Computed values

We ran WC on LaYV2O8 (I-4m2, tetragonal) and found that its average volume per atom is 14.1 A^3/atom.

We ran DFT-PBEsol on magnesite (MgCO3) (R-3c) (at 10 GPa) and found that its average volume per atom is 8.6 A^3/atom. When MgCO3 (R-3c) at ambient pressure is measured, the volume is 9.31 Å³/atom (297 K, diffraction).

When ordered Sb0.5As1.5Ga0.5Al0.5 (C2221, orthorhombic) is calculated with DFT-r2SCAN, the average volume per atom is 25.3 A^3/atom.

When ScAgO2 (P63/mmc, hexagonal) (pressurized to 12 GPa) is calculated with PET-OMAD-S (machine-learned potential), the average volume per atom is 12.5 A^3/atom.

We ran DFT-HSE06 on CaCo2SiSb (I4mm, tetragonal) and found that its average volume per atom is 16.8 A^3/atom.

We ran BEEF-vdW on In3B2P3As2 (Imm2) and found that its average volume per atom is 21.1 A^3/atom.

We ran DFT-r2SCAN on BaGa2H2 (P-3m1) and found that its average volume per atom is 17.5 A^3/atom. Experiment gives it a volume of 17.40 Å³/atom (diffraction).

When Ge4AsP3Se4 (P1, triclinic) is calculated with HSE06+D3(BJ), the average volume per atom is 22.2 A^3/atom.

We ran vdW-DF3-opt2 on ordered InP0.5Sb0.5 (Pmn21, orthorhombic) and found that its average volume per atom is 30.4 A^3/atom.

We ran SCAN on TiRhAl5 (P4/mmm, tetragonal) and found that its average volume per atom is 15.8 A^3/atom.

We ran DFT-r2SCAN on ordered Sn0.5Ge0.5 (P-6m2, hexagonal) (uniaxial strain ε = +0.75% along [0001]) and found that its average volume per atom is 28.9 A^3/atom.

We ran DFT-r2SCAN on Ba2Zn (I4/mmm) and found that its average volume per atom is 43.7 A^3/atom.

We ran DFT (LDA) on LaAlTe2 (Pm, monoclinic) (uniaxial strain ε = -3.6% along [001]) and found that its average volume per atom is 27.0 A^3/atom.

When SrCu2In2 (I4/mmm, tetragonal) is calculated with r²SCAN+rVV10, the average volume per atom is 21.7 A^3/atom.

When In5AlAs6 (P3m1) is calculated with DFT-HSE06, the average volume per atom is 27.5 A^3/atom.

We ran PET-OMat-S (machine-learned potential) on Zr2MoAu (Fm-3m) and found that its average volume per atom is 19.2 A^3/atom.

When TiTaAu (P4/nmm, tetragonal) is calculated with TM, the average volume per atom is 17.0 A^3/atom.

We ran DFT-HSE06 on ordered PdNiGe0.5Si0.5 (P4mm, tetragonal) and found that its average volume per atom is 12.9 A^3/atom.

We ran HISS on TaGeSb (P4/nmm, tetragonal) and found that its average volume per atom is 18.6 A^3/atom.

We ran DFT-r2SCAN on Hf2TiRh9 (P-3m1) and found that its average volume per atom is 14.7 A^3/atom.

When LuScS2O6ClF (Pm, monoclinic) is calculated with SevenNet-0 (machine-learned potential), the average volume per atom is 15.9 A^3/atom.

We ran EAM (force field) on hcp Ru (P63/mmc) and found that its average volume per atom is 13.6 A^3/atom. As measured, it has a volume of 13.57 Å³/atom (diffraction).

We ran SevenNet-l3i5 (machine-learned potential) on SrB2HfO6 (R-3c, rhombohedral) and found that its average volume per atom is 12.5 A^3/atom.

We ran DFT-PBEsol on K2CaH3F (Immm) (+1% biaxial strain in the (001) plane) and found that its average volume per atom is 19.2 A^3/atom.